Calculated properties

Within DFT (LDA), a film with its surfaces parallel to the (100) planes of IrPTe (roughly 10 angstroms thick, using the ordered phase's crystallographic axes, outermost tellurium atoms replaced by selenium) is found to have a workfunction of 5.14 eV. The (001) surface of Ba3Au2Ge4 (space group C2/m) (9.0 Å film) was studied in DFT-r2SCAN, where its surface energy per unit area equals 0.74 J m-2. A neutral H interstitial in MgRuNiGa (space group Pmmm) (32-atom cell) was studied in HSEsol, where its mean density of states in a window of roughly ±0.4 eV centred on E$_{F}$ equals 0.241 states/eV per atom. A neutral vacant uranium site (VU) in IrUSi$_{3}$ (space group I4mm, no. 107) (vs. pure elements, 25 atoms/cell) was studied in optB86b-vdW (remark: doubtful: it includes the strain energy of another functional's geometry), where its defect formation enthalpy ΔH$_{f}$ equals 2.37 eV. Neutral antisite scandium on the indium sublattice (ScIn) in GaIn$_{2}$Sc$_{2}$N$_{5}$ (space group R$\bar{3}$m, no. 166) (vs. pure elements, 30 atoms/cell) was studied in PET-OMAD-S (machine-learned potential), where its defect formation enthalpy ΔH$_{f}$ equals -4.40 eV. Within DFT-HSE06, FeNi$_{3}$(11$\bar{2}$0) (space group R$\bar{3}$m, no. 166) (film thickness 4.9 Å) (remark: doubtful: the run may have ended in a false, metastable or unconverged electronic or spin state) is found to have a net magnetic moment μ of 1.50 μB/atom. As measured, BaS (Fm-3m) has a bulk modulus of 55.1 GPa (high-pressure X-ray diffraction). Within DFT-PBEsol, zinc-blende barium sulfide is found to have a bulk modulus B of 30 GPa. Within DFT-HSE06, a 2D slab of PdMnO$_{4}$ (space group C2/m, no. 12) (2 monolayers) (remark: not the ground state) is found to have a hole effective mass m$_{h}$* harmonically averaged over directions of 2.691 m_e and a max. atomic spin moment m$_{s}$ of 2.839 Bohr magnetons. Neutral antisite titanium on the silicon sublattice (TiSi) in titanium orthosilicate (space group F$\bar{4}$3m, no. 216) (vs. pure elements, 24 atoms/cell) was studied in BEEF-vdW, where its defect formation enthalpy ΔH$_{f}$ equals -0.31 eV. Zn$_{4}$Cd$_{3}$O$_{7}$ (space group Cm, no. 8) was studied in DFT-HSE06, where its cell parameter a equals 14.69 Å, its length of lattice vector b equals 3.357 Å and its c-axis length equals 8.297 Å. Within DFT-PBEsol, a neutral Mn vacancy in MnAu2 (space group Pnma) (24-atom cell) is found to have a mean density of states in a window of roughly ±0.4 eV centred on E$_{F}$ of 0.507 states/eV per atom, a spin polarisation of the electronic states near the Fermi level of -3.54 %, a total spin magnetic moment of the cell of 4.205 Bohr magnetons and a max. atomic spin moment m$_{s}$ of 4.011 Bohr magnetons. In the lab, undoped GaSe (P63/mmc) shows a band gap of 2.0 eV. Within r2SCAN+D3(BJ), rhodium at the selenium position (RhSe) in 2H beta-gallium selenide (1 in every 16 substituted) (remark: doubtful: the moment doesn't fit the electron count, so bands are partly filled on this k-mesh) is found to have a calculated widest band gap in the vicinity of the Fermi level of 1.012 eV and a calculated energy separation between the highest filled and lowest empty states of 0.000 eV. Within DFT-r2SCAN, a neutral vacant nickel site (VNi) in Al$_{2}$NiPd$_{3}$Zr$_{2}$ (space group P3m1, no. 156) (supercell size: 32 atoms) is found to have an average outward displacement of the defect's nearest neighbors of 0.012 Å and a maximum host-atom displacement of 0.058 Å. Within DFT-PBEsol, AlCuCa(100) (space group I4/mmm, no. 139) (film thickness 6.5 Å) is found to have a surface energy per unit area of 0.99 J m-2. Within DFT-PBEsol, nitrogen at the sulfur position (NS) in NiAs-type niobium monosulfide (1 in every 18 substituted) is found to have a ΔE$_{sub}$ of 1.00 eV. Within DFT-r2SCAN, neutral antisite rhodium on the iridium sublattice (RhIr) in Rh$_{3}$IrCa$_{2}$ (space group R$\bar{3}$m, no. 166) (supercell size: 24 atoms) is found to have an average outward displacement of the defect's nearest neighbors of 0.022 Å and a maximum host-atom displacement of 0.049 Å. Within DFT-PBEsol, the (110) surface of L10 CoNi (space group P4/mmm) (8.6 Å film) is found to have a net magnetic moment μ of 1.20 μB/atom. Copper at the ruthenium position (CuRu) in Al$_{4}$Ni$_{2}$RhRu (space group P4/mmm, no. 123) (1 in every 4 substituted) was studied in DFT-r2SCAN, where its ΔE$_{sub}$ equals 1.05 eV. Within vdW-DF2, molybdenum at the tungsten position (MoW) in W$_{4}$ZrO$_{12}$ (space group I4/mmm, no. 139) (1 in every 8 substituted) is found to have a mean density of states in a window of roughly ±0.4 eV centred on E$_{F}$ of 0.342 states/eV per atom. Cadmium at the iron position (CdFe) in L12 Fe$_{3}$Ge (1 in every 24 substituted) was studied in MS-B86bl, where its mean density of states in a window of roughly ±0.4 eV centred on E$_{F}$ equals 0.667 states/eV per atom, its spin polarisation of the electronic states near the Fermi level equals -20.04 %, its total spin magnetic moment of the cell equals 50.35 Bohr magnetons and its max. atomic spin moment m$_{s}$ equals 2.377 Bohr magnetons. Within HSE12, a (001) slab of barite (barium sulfate) (film thickness 3.6 Å) (remark: doubtful: it includes the strain energy of another functional's geometry) is found to have a surface energy per unit area of 0.37 J m-2. Ga$_{2}$Au$_{8}$Sc(001) (space group C2/m, no. 12) (film thickness 6.5 Å) was studied in DFT-r2SCAN, where its mean density of states in a window of roughly ±0.2 eV centred on E$_{F}$ equals 0.353 states/eV per atom. The (001) surface of alpha-cristobalite BeF2 (space group P41212) (9.9 Å film) was studied in v2-sregTM, where its electron affinity equals 2.75 eV. Within DFT-PBEsol, ScLa$_{2}$(10$\bar{1}$0) (space group R32, no. 155) (film thickness 7.1 Å) is found to have a surface energy per unit area of 0.95 J m-2. As substituting for S (site 7 of 7) in MgZn6S7 (space group R3m) (1 in 21) was studied in r2SCAN+D4, where its total spin magnetic moment of the cell equals 1 Bohr magnetons and its max. atomic spin moment m$_{s}$ equals 0.372 Bohr magnetons. Antimony at the arsenic position (SbAs) in Pb$_{3}$Zr$_{5}$As (space group P6$_{3}$/mcm, no. 193) (1 in every 4 substituted) was studied in r2SCAN+SOC, where its mean density of states in a window of roughly ±0.4 eV centred on E$_{F}$ equals 0.488 states/eV per atom. A neutral vacant yttrium site (VY) (6-fold site) in Zr$_{2}$Y$_{3}$N$_{4}$ (space group P$\bar{3}$m1, no. 164) (supercell size: 36 atoms) was studied in DFT-r2SCAN, where its average outward displacement of the defect's nearest neighbors equals 0.139 Å and its maximum host-atom displacement equals 0.142 Å. AlGaPAs(11$\bar{2}$0) (space group P3m1, no. 156) (film thickness 3.9 Å) was studied in evGW0@r2SCAN, where its calculated E$_{gap}$ equals 3.83 eV. technetium trichloride (space group C2/m, no. 12) was studied in HSE06+D3(BJ) (remark: doubtful), where its calculated E$_{gap}$ equals 0.72 eV. A 2D slab of As$_{2}$SSe$_{2}$ (space group R$\bar{3}$m, no. 166) (3 monolayers) was studied in HSE06+D3, where its mean NN distance equals 2.601 Å, its thickness excluding van der Waals radii equals 24.69 Å and its average spacing between neighboring layers equals 9.257 Å. Niobium at the tantalum position (NbTa) in MoTaAs$_{4}$ (space group Cm, no. 8) (1 in every 6 substituted) was studied in DFT-PBEsol, where its ΔE$_{sub}$ equals -0.29 eV. A neutral vacant vanadium site (Va$_\text{V}$) in K$_{2}$H$_{2}$VOF$_{5}$ (space group C2/c, no. 15) (supercell size: 44 atoms) was studied in DFT-PBEsol (remark: doubtful), where its calculated widest band gap in the vicinity of the Fermi level equals 1.932 eV.